DFT (PBEsol) run on Hf2S3Se (space group Imm2) finished: volume per atom = 22.8 Å3/atom
DFT (PBE) run on HoMn4In4Sn2 (space group I-42m) finished: volume per atom = 21.1 Å3/atom
MACE-MPA-0 (machine-learned potential) run on AgFeF4 (space group Cmmm), -1.5% uniaxial strain along [100] finished: volume per atom = 15.3 Å3/atom
DFT (PBE) run on CaGa5 (space group F-43m), at 1 GPa finished: volume per atom = 20.3 Å3/atom
MACE-MPA-0 (machine-learned potential) run on Ge2Sn3Si3 (space group R3m), under 0.5 GPa finished: volume per atom = 26.1 Å3/atom
MACE-MPA-0 (machine-learned potential) run on KBiZr2O6 (space group Pmm2), +3.6% uniaxial deformation along [010] finished: volume per atom = 15.3 Å3/atom
DFT (PBEsol) run on Sb2GaAs3 (space group Imm2) finished: volume per atom = 23.4 Å3/atom
revPBE+D3(BJ) run on In2Ga2PAs2Sb (space group Pmm2), -1.6% uniaxial deformation along [001] finished: volume per atom = 25.9 Å3/atom
MACE-MPA-0 (machine-learned potential) run on TaVMoO8 (space group Cm), under 5 GPa finished: volume per atom = 13.4 Å3/atom
r2SCAN meta-GGA run on WMoO6 (space group P4cc), biaxially strained by -0.5% in the (100) plane finished: volume per atom = 13.4 Å3/atom
PET-OMAD-S (machine-learned potential) run on LuCuS2 (space group P3m1) finished: volume per atom = 18.7 Å3/atom [measured: LuCuS2 (Pnma): volume = 20.06 Å³/atom (diffraction)]
PET-MAD-S 1.6 (machine-learned potential) run on Al (space group Im-3m) finished: volume per atom = 16.2 Å3/atom [measured: Al (Fm-3m): volume = 16.60 Å³/atom (diffraction)]